Computed values

Ge3N4 (P31c), C substituting for N (site 4 of 4), 1 in 16
functional: HSE06@PBE
computed widest gap near the Fermi level: 2.489 eV
computed gap between filled and empty levels: 2.489 eV
net spin moment of the cell: 1 μB
largest spin moment on one atom: 0.253 μB

rhombohedral ZnMgO2 (R3m, No. 160), Al substitutional on Zn, in-plane biaxial strain of +3%, (0001) orientation (pseudocubic {111}), 1-in-7 substitution
functional: revPBE
computed widest gap near the Fermi level: 1.802 eV
computed gap between filled and empty levels: 0.000 eV
measured: ZnMgO2 (alloy, P63mc): band gap 4.5 eV (film)

monoclinic AlGaIn4P6 (Pm, No. 6)
functional: PBEsol
computed widest gap near the Fermi level: 0.733 eV
computed gap between filled and empty levels: 0.733 eV

trigonal AlGa2In3P6 (P3m1, No. 156)
functional: PBE0
computed widest gap near the Fermi level: 2.318 eV
computed gap between filled and empty levels: 2.318 eV